First-principles data

| Compound | Symmetry | Case | experimental value | Theory | Remark | Calculated band gap [eV] |
|---|---|---|---|---|---|---|
| Au8 In1 Sn2 | C2/m, no. 12 | (001) surface, 19.3 Å thin film | - | optPBE-vdW | - | 0.00 |
| Ge9C | Imm2 | - | - | vdW-DF2 | - | 0.00 |
| Ni2 Rh1 Ru3 | Pm, no. 6 | - | - | DFT (r2SCAN) | - | 0.00 |
| Al2 B2 Ga1 N5 | Imm2, no. 44 | - | - | hybrid DFT (HSE06) | - | 3.98 |
| Mg2NiO3 | P-3m1 | (11-20) surface, 8.9 Å film | - | PBEsol+DMFT | - | 3.63 |
| C3 Hf2 V2 | C2/m, no. 12 | (001) surface, 14.9 Å thin film | - | HISS | - | 0.00 |
| Al3 Au1 Si2 Y3 | P-62m, no. 189 | (10-10) surface, 12.0 Å thin film | - | hybrid DFT (HSE06) | - | 0.00 |
| TaNbIrAl3 | P63mc | - | - | DFT (r2SCAN) | - | 0.00 |
| perovskite YVO3 | Pnma, no. 62 | (001) surface, 5.2 Å thin film | bulk YVO3 (orthorhombic distorted perovskite, Pnma): band gap = 1.6 eV (single crystal, spectroscopic ellipsometry) | HSE12s | - | 3.21 |
| TeSe | P212121 | (010) surface, 13.1 Å film | bulk Se0.5Te0.5 (alloy, P3121): optical gap = 0.75 eV (approximate, nominal composition, optical absorption) | HSEsol | - | 0.00 |
| Co1 Cu5 Ti6 | Cmm2, no. 35 | - | - | optPBE-vdW | - | 0.00 |
| Al2 Ir3 Mo1 | P4/mmm, no. 123 | (101) surface, 13.8 Å thin film | - | PBEsol+DMFT | - | 0.00 |
| In1 Pt2 Sc1 | P4/mmm, no. 123 | - | - | r2SCAN+SOC | - | 0.00 |
| Pb1 S2 Sn1 | C2/m, no. 12 | (010) surface, 6.2 Å thin film | bulk Pb1 S2 Sn1 (Pnma): optical gap = 1.05 eV | hybrid DFT (HSE06) | - | 0.77 |
| Ag1 Zn6 Zr2 | P6/mmm, no. 191 | (11-20) surface, 7.6 Å thin film | - | vdW-DF3-opt2 | - | 0.00 |
| Au6 Cr1 Pd2 | C2/m, no. 12 | - | - | r2SCAN+rVV10 | not the ground state | 0.00 |
| C4 Mo1 Nb2 W1 | P3m1, no. 156 | (11-20) surface, 5.9 Å thin film | - | hybrid DFT (HSE06) | - | 0.00 |
| Ba1 In2 O4 | Fd-3m, no. 227 | - | Ba1 In2 O4 (monoclinic, P21/c): band gap = 2.8 eV (powder, diffuse reflectance) | r2SCAN+D4 | - | 2.12 |
| C2 Tc1 U1 | Pnma, no. 62 | (001) surface, 11.0 Å thin film | - | r2SCAN+D3(BJ) | - | 0.00 |
| Sn1 V8 | I4/mmm, no. 139 | - | - | hybrid DFT (HSE06) | - | 0.00 |
| PdNiCu2 | R-3m | (10-10) surface, 6.7 Å film | - | DFT (r2SCAN) | - | 0.00 |
| Ag2 Cu2 O6 Te1 | C2/m, no. 12 | (010) surface, 8.8 Å thin film | - | hybrid DFT (HSE06) | not the ground state | 2.11 |
| Ag1 Ba2 O6 Sb1 | I4/m, no. 87 | (100) surface, 5.6 Å thin film | - | r2SCAN+D4 | - | 0.29 |
| NiCu2Al | R3m | (11-20) surface, 6.5 Å film | - | hybrid DFT (HSE06) | - | 0.00 |